Q: What does HISS give for an interstitial O2 molecule in amorphous In-Ga-Zn oxide (In:Ga:Zn = 1:4:1) (site by a void, relaxed structure for q = 0: triplet O2, zero metal coordination on each O) (remark: a learned potential made the glass; not checked against measurements, and a related check on crystals missed; one site in one model)?
A: The effective correlation energy U is -0.12 eV.

Q: What does RPBE-D3//r2SCAN+rVV10 give for EtOH adsorbed on hydroxylated wurtzite ZnO(0001), with 5.6 bridging OH per nm² (adsorbed without dissociation, 0.92/nm²) (remark: not checked against measurements; the slab has an unscreened polarization field; at best metastable, as a reacted form is lower in r2SCAN+rVV10; a bond of the surface opens)?
A: The adsorption energy (negative if bound) is -1.36 eV.

Q: What does rev-vdW-DF2 give for the band of the O-H stretch of weakly hydrogen-bonded OH bonded to Si (2 modes per cell) on trimethylsilylated amorphous SiO2 (2.1 OSiMe3 nm⁻², 2.1 OH nm⁻²) (slab model with a cell area of 1.5 nm²) (remark: such values missed their lab check in r2SCAN+rVV10; one small patch, and a learned potential made the glass)?
A: The harmonic wavenumber (intensity-weighted mean) is 3584 cm-1.

When NbPtGe (Pnma) is measured, a = 6.447, b = 3.927, c = 7.502 Å (powder XRD, on the paper's own axes).
Task: estimate the DFT (r2SCAN) result for NbPtGe in Pnma, No. 62 (lattice constants ordered as b < a < c).
Answer: lattice constant a 6.521 Å, lattice constant b 3.907 Å and lattice constant c 7.550 Å

Task: estimate the HISS result for a Si dangling bond (backed by two Si and one Ge, a centre of the Pb family) near the interface of SiO2/Si0.5Ge0.5(001) interface with the Si0.5Ge0.5 strained to Si (Si0.5Ge0.5 side of interface 1, d = 0.9 Å) (remark: one site in one model; the same calculation in HSE06 failed its lab check on Si and SiC).
Answer: effective correlation energy U (charge 0) 0.96 eV

Task: estimate the scalar-relativistic ωB97M-V result for an isolated pair of neutral Ti and Br atoms (lowest electronic state found, relative to the separate atoms) (remark: not checked against measurements).
Answer: interaction energy (0.25 Å apart) 8271.2 eV, interaction energy (0.3 Å apart) 5400.9 eV, interaction energy (0.35 Å apart) 3741.8 eV, interaction energy (0.4 Å apart) 2614.4 eV, interaction energy (0.45 Å apart) 1828.5 eV and interaction energy (0.5 Å apart) 1317.7 eV

Q: What does r2SCAN+rVV10//rev-vdW-DF2 give for dissociation of adsorbed SiCl3F into SiCl3* and F* on Si-terminated t-MoSi2(112) (tetragonal) (remark: the same calculation in rev-vdW-DF2 missed its lab check)?
A: The activation barrier from the adsorbed reactant is 1.20 eV and the energy of the transition state relative to the gas-phase reactant is 0.80 eV.

Task: estimate the r2SCAN ΔSCF result for an O atom (neighbours In at 2.00 Å (which has 6 O), In at 2.10 Å (6 O), In at 2.10 Å (5 O); 3.4 Å from the defect) at an O vacancy (charge 0; the missing O was bonded to 2 In and 2 Zn; nearest metals Zn at 1.6 Å, In at 1.7 Å, In at 2.4 Å, Zn at 2.4 Å and Zn at 3.7 Å) in amorphous In-Ga-Zn-O (In:Ga:Zn = 2:1:3) (remark: not checked against measurements; a learned potential made the glass).
Answer: core-level O 1s binding-energy shift (relative to its element's mean in the defect-free film) -0.59 eV

Task: estimate the LAK on r2SCAN geometries result for a Ga atom (bonded to 4 O; 2.70 Å from the defect) at interstitial H (charge -1; as a hydroxyl; nearest metals Ga at 2.3 Å, Zn at 2.5 Å, Ga at 2.7 Å, Ga at 2.8 Å and Zn at 3.0 Å) in amorphous InGaZnO4 of low density (4.75 g/cm³) (remark: such values missed their lab check; a learned potential made the glass; it may ionize in a larger cell; metals trap two of the electrons, and in HSE06 such forms are almost never as stable as charge +1; includes a lasting rearrangement of the glass).
Answer: quadrupole coupling C_Q of ⁷¹Ga 18.6 MHz

Q: What does PBE0-D3(BJ) give for the gas-phase reaction Zr(CH3)2Cp2 → ZrCp2 + C2H6 (remark: not checked against measurements)?
A: The reaction enthalpy at 298 K is 152.2 kJ/mol and the reaction entropy at 298 K and 1 bar is 151 J/(mol K).

Task: estimate the ωB97M-V//r2SCAN+rVV10 result for the reaction Sc* + 3 F* + 3 Si(CH3)3(OCH3)(g) → Sc vacancy + Sc(OCH3)3(g) + 3 SiF(CH3)3(g) at a top Sc atom (originally bonded to 5 F) on ScF3(100), fivefold site (in-plane supercell area: 1.62 nm2) (remark: r2SCAN+rVV10 missed its lab check on which materials etch; the vacancy's form may be peculiar to r2SCAN+rVV10).
Answer: overall reaction energy per atom removed 5.50 eV

Q: What does r2SCAN+rVV10 on rev-vdW-DF2 geometries give for an ordered monolayer of the phosphonic acid C4H11O3P (R-PO(OH)2 → RPO3H* + ½ H2, R = butyl) on clean molybdenum (110) surface (3.58 molecules per square nanometre, with 1 in the computational cell) (remark: this kind of calculation missed its lab check; such changes were mostly too negative)?
A: The change in work function on coating is -1.92 eV.

Task: estimate the ωB97M-V/SMD//B3LYP-D4 result for Ta–N bond cleavage in TaO(OH)2-NHTaO(OH)2 (a cluster model of an oxidized tantalum nitride surface) by H3PO4 in aqueous solution (1 M etchant, 3 extra explicit solvent waters, competing path to the lowest found, bond from metal to incoming group forms first) (remark: this method missed its lab check; the metal has fewer neighbors than in many solids, so may react far more easily than its film; the metal may hold too few waters; ωB97M-V's barriers on metals are below measured ones; forms with a further bridge, which can be much lower, were left out).
Answer: Gibbs energy barrier at 25 °C (largest rise from the reactants or any minimum reached first) 69.6 kJ/mol

Task: estimate the PBEsol + Boltzmann transport with a constant mean free path result for TiS in P-6m2 (r2SCAN structure) (remark: not checked against measurements).
Answer: transverse orbital magnetoresistance Δρ/ρ (averaged over three axes, with field times mean free path at 100 T nm) 1.1 %, transverse orbital magnetoresistance Δρ/ρ (averaged over three axes, with field times mean free path at 1000 T nm) 69 %, longitudinal orbital magnetoresistance Δρ/ρ (averaged over three axes, with field times mean free path at 100 T nm) 0.13 % and longitudinal orbital magnetoresistance Δρ/ρ (averaged over three axes, with field times mean free path at 1000 T nm) 2.8 %

Task: estimate the RPBE on r2SCAN+rVV10 geometries result for 1T-HfSe2 monolayer, free-standing, with adjacent upper-face and lower-face Se vacancies at minimum separation and one Al atom (remark: the same calculation in r2SCAN+rVV10 missed its lab check; the empty opening is metastable).
Answer: binding energy (at its deepest site, against the free atom, positive if bound) 2.46 eV, energy relative to the free atom (at the transition state for passing through) -1.71 eV, energy relative to an adatom on the pristine sheet (at its deepest site) -0.48 eV and energy relative to an adatom on the pristine sheet (at the transition state for passing through) 0.27 eV

Task: estimate the r2SCAN+rVV10 result for Pca2₁ ZrO2 with Mg on 3.12% and Ta on 6.25% of the cation sites (fully relaxed Zr29Ta2MgO64 supercell, one special quasi-random structure).
Answer: volume per cation site 33.63 Å³ and mean polar displacement of the anions from their fluorite sites 0.284 Å